Simulation summary

Within r2SCAN+rVV10 shifted to the HSE06 gap, Tl2PuBrCl4 (space group R-3m) is found to have a refractive index at 589 nm (across c) of 1.97 and a refractive index at 589 nm (along c) of 1.95. triclinic Fe5Ti3O12 (space group P1, no. 1) was studied in r2SCAN+U shifted to the HSE06 gap, where its refractive index at 589 nm (at 33° from a) equals 2.51, its refractive index at 589 nm (nearly perpendicular to the ab plane) equals 2.65 and its refractive index at 589 nm (at 39° from b) equals 2.68. monoclinic LiRhP2O7 (space group P21, no. 4) was studied in r2SCAN shifted to the HSE06 gap, where its refractive index at 589 nm (at 49° from c) equals 1.78, its refractive index at 589 nm (along b) equals 1.84 and its refractive index at 589 nm (at 31° from a) equals 1.87. monoclinic Mg2CrNb2O8 (space group C2/c, no. 15) was studied in r2SCAN+U shifted to the HSE06 gap, where its refractive index at 589 nm (at 28° from c) equals 2.34, its refractive index at 589 nm (at 28° from a) equals 2.83 and its refractive index at 589 nm (along b) equals 3.51. Within r2SCAN+rVV10 shifted to the HSE06 gap, triclinic C12H26S2 (space group P-1, no. 2) is found to have a refractive index at 589 nm (at 36° from c) of 1.67, a refractive index at 589 nm (at 20° from a) of 1.67 and a refractive index at 589 nm (at 29° from b) of 1.72. Within r2SCAN shifted to the HSE06 gap, RbCoIrS3 (space group P21/m) is found to have a refractive index at 589 nm (at 23° from a) of 2.40, a refractive index at 589 nm (at 37° from b) of 3.15 and a refractive index at 589 nm (at 53° from b) of 3.62. rhombohedral Bi4Po3S3 (space group R3m, no. 160) was studied in r2SCAN+rVV10 shifted to the HSE06 gap, where its refractive index at 589 nm (across c) equals 5.71 and its refractive index at 589 nm (along c) equals 5.29. Within r2SCAN shifted to the HSE06 gap, Rb3NaW2O8 (space group P-3m1) is found to have a refractive index at 589 nm (across c) of 1.74 and a refractive index at 589 nm (along c) of 1.77. CrV2O5 (space group Cc) was studied in r2SCAN+U shifted to the HSE06 gap, where its refractive index at 589 nm (along c) equals 3.01, its refractive index at 589 nm (along b) equals 3.13 and its refractive index at 589 nm (perpendicular to the bc plane) equals 4.27. Ba3P6O6N8 (space group P-3) was studied in r2SCAN shifted to the HSE06 gap, where its refractive index at 589 nm (across c) equals 1.90 and its refractive index at 589 nm (along c) equals 1.89. tetragonal Na4PoS (space group I41/amd, no. 141) was studied in r2SCAN shifted to the HSE06 gap+SOC, where its refractive index at 589 nm (across c) equals 2.34 and its refractive index at 589 nm (along c) equals 2.33. monoclinic C8H13NO3S (space group P21, no. 4) was studied in r2SCAN+rVV10 shifted to the HSE06 gap, where its refractive index at 589 nm (nearly perpendicular to the bc plane) equals 1.63, its refractive index at 589 nm (along b) equals 1.65 and its refractive index at 589 nm (at 5° from c) equals 1.70. Within r2SCAN shifted to the HSE06 gap, tetragonal K4ThMo4O16 (space group I41/a, no. 88) is found to have a refractive index at 589 nm (across c) of 1.88 and a refractive index at 589 nm (along c) of 1.87. Within r2SCAN+U+rVV10 shifted to the HSE06 gap, Rb3TiCl6 (space group C2/c) is found to have a refractive index at 589 nm (at 31° from c) of 1.72, a refractive index at 589 nm (along b) of 1.72 and a refractive index at 589 nm (at 41° from a) of 1.73. Within r2SCAN+rVV10 shifted to the HSE06 gap, monoclinic La2PdS3 (space group C2/c, no. 15) is found to have a refractive index at 589 nm (along b) of 3.01, a refractive index at 589 nm (nearly perpendicular to the bc plane) of 3.03 and a refractive index at 589 nm (at 5° from c) of 3.35. Within r2SCAN shifted to the HSE06 gap, trigonal CaMgSnF6 (space group P312, no. 149) is found to have a refractive index at 589 nm (across c) of 1.62 and a refractive index at 589 nm (along c) of 1.60. SrMnIrO6 (space group P312) was studied in r2SCAN+U shifted to the HSE06 gap, where its refractive index at 589 nm (across c) equals 2.83 and its refractive index at 589 nm (along c) equals 2.75. β-cesium monoantimonide was studied in r2SCAN+rVV10 shifted to the HSE06 gap, where its refractive index at 589 nm (nearly perpendicular to the bc plane) equals 2.98, its refractive index at 589 nm (at 6° from c) equals 3.08 and its refractive index at 589 nm (along b) equals 3.69. monoclinic bismuth telluride (Bi2Te3) (space group C2/m, no. 12) was studied in r2SCAN shifted to the HSE06 gap+SOC, where its refractive index at 589 nm (along b) equals 4.52, its refractive index at 589 nm (at 27° from c) equals 4.08 and its refractive index at 589 nm (at 33° from a) equals 5.35. As measured, Bi2Te3 (phase not stated) has a refractive index of 9.2 (single crystal, in the basal plane, over 8-14 um wavelength). Within r2SCAN+rVV10 shifted to the HSE06 gap, bismoclite (bismuth oxychloride) is found to have a refractive index at 589 nm (across c) of 2.48 and a refractive index at 589 nm (along c) of 2.29. Experimentally, it has a refractive index of 2.15 (at 589.3 nm, in the basal plane) and a refractive index of 2.15 (tetragonal, E0_1 type, at 589 nm). triclinic C28H12F4I2N2 (space group P-1, no. 2) was studied in r2SCAN+rVV10 shifted to the HSE06 gap, where its refractive index at 589 nm (at 31° from a) equals 1.58, its refractive index at 589 nm (at 38° from b) equals 2.26 and its refractive index at 589 nm (at 21° from c) equals 2.76. C18H12O14Yb2 (space group P-1) was studied in r2SCAN+rVV10 shifted to the HSE06 gap, where its refractive index at 589 nm (at 31° from b) equals 1.59, its refractive index at 589 nm (at 30° from a) equals 1.63 and its refractive index at 589 nm (at 46° from c) equals 1.75. Cs3Ag2CdF9 (space group P-3m1) was studied in r2SCAN shifted to the HSE06 gap, where its refractive index at 589 nm (across c) equals 0.17 and its refractive index at 589 nm (along c) equals 0.29. orthorhombic CsCdNpTe3 (space group Cmcm, no. 63) was studied in r2SCAN+rVV10 shifted to the HSE06 gap, where its refractive index at 589 nm (along a) equals 3.11, its refractive index at 589 nm (along b) equals 2.58 and its refractive index at 589 nm (along c) equals 2.90. Ca3PbH2 (space group Cmcm) was studied in r2SCAN shifted to the HSE06 gap, where its refractive index at 589 nm (along a) equals 3.24, its refractive index at 589 nm (along b) equals 3.21 and its refractive index at 589 nm (along c) equals 3.27. Within r2SCAN+rVV10 shifted to the HSE06 gap, rhombohedral KNbI3Cl3 (space group R3m, no. 160) is found to have a refractive index at 589 nm (across c) of 1.53 and a refractive index at 589 nm (along c) of 2.79. Within r2SCAN shifted to the HSE06 gap, monoclinic rubidium ditungstate (Rb2W2O7) (space group P21/c, no. 14) is found to have a refractive index at 589 nm (along b) of 2.00, a refractive index at 589 nm (at 11° from a) of 2.03 and a refractive index at 589 nm (at 10° from c) of 2.09. Within r2SCAN+rVV10 shifted to the HSE06 gap, triclinic C11H5F4NO (space group P-1, no. 2) is found to have a refractive index at 589 nm (at 44° from c) of 1.48, a refractive index at 589 nm (at 47° from a) of 1.99 and a refractive index at 589 nm (at 46° from c) of 2.27. rhombohedral Na4Pa3TaN8 (space group R-3m, no. 166) was studied in r2SCAN shifted to the HSE06 gap+SOC, where its refractive index at 589 nm (across c) equals 2.79 and its refractive index at 589 nm (along c) equals 2.23. monoclinic CoCr3(PO4)4 (space group Pm, no. 6) was studied in r2SCAN+U shifted to the HSE06 gap, where its refractive index at 589 nm (along b) equals 1.94, its refractive index at 589 nm (at 39° from a) equals 2.00 and its refractive index at 589 nm (at 40° from c) equals 2.17. monoclinic Cs3Tb2DyS6 (space group C2/m, no. 12) was studied in r2SCAN+rVV10 shifted to the HSE06 gap, where its refractive index at 589 nm (perpendicular to the ab plane) equals 2.23, its refractive index at 589 nm (along a) equals 2.31 and its refractive index at 589 nm (along b) equals 2.31. Within r2SCAN shifted to the HSE06 gap, monoclinic Pd(SeO3)2 (space group P21/c, no. 14) is found to have a refractive index at 589 nm (along b) of 2.37, a refractive index at 589 nm (nearly perpendicular to the ab plane) of 2.37 and a refractive index at 589 nm (at 8° from a) of 2.56.